Simulation summary

Measurements on BiOCl (P4/nmm) find a = 3.887, c = 7.354 Å (single crystal, single-crystal X-ray diffraction). According to SCAN, tetragonal BiOCl has a lattice parameter along the a axis of 3.890 angstrom and a c-axis length of 7.512 angstrom. When Ta4AlC3 (P63/mmc) is measured, a = 3.11, c = 24.12 Å (α (413 MAX phase)). According to RPBE, Ta$_{4}$AlC$_{3}$ MAX phase has a lattice parameter along the a axis of 3.117 angstrom and a c-axis length of 24.801 angstrom. Experiment gives CoSi (P213) a = 4.447 Å (FeSi type (B20), X-ray diffraction). According to HSEsol, epsilon-CoSi has a lattice parameter along the a axis of 4.333 angstrom. As measured, YMnO3 (P63cm) has a = 6.14, c = 11.4 Å (hexagonal). According to GGA-PBE, YMnO3 (space group P63cm) has a lattice parameter along the a axis of 6.146 angstrom and a c-axis length of 11.507 angstrom. At the revPBE level, BaV$_{2}$O$_{6}$·H$_{2}$O (space group P2$_{1}$2$_{1}$2$_{1}$) (remark: it relaxed far from the starting structure) shows a lattice parameter along the a axis of 7.576 angstrom, a b lattice parameter of 9.200 angstrom and a c-axis length of 10.887 angstrom. In experiments on Cu6Sn5 (C2/c), a = 11.022, b = 7.282, c = 9.827 Å (on the paper's own axes). At the BEEF-vdW level, monoclinic Cu$_{6}$Sn$_{5}$ shows a lattice parameter along the a axis of 11.257 angstrom, a b lattice parameter of 7.449 angstrom, a c-axis length of 10.066 angstrom and a crystallographic angle β of 98.73 deg. Experimentally, HfSi (Pnma) has a = 6.889, b = 3.772, c = 5.223 Å (diffraction, on the paper's own axes). At the GGA-PBEsol level, FeB-type HfSi (space group Pnma) shows a lattice parameter along the a axis of 6.831 angstrom, a b lattice parameter of 3.760 angstrom and a c-axis length of 5.206 angstrom. At the DFT-LDA level, CsLaP$_{4}$O$_{12}$ (space group P2$_{1}$) shows a lattice parameter along the a axis of 7.155 angstrom, a b lattice parameter of 9.208 angstrom, a c-axis length of 8.728 angstrom and a crystallographic angle β of 99.02 deg.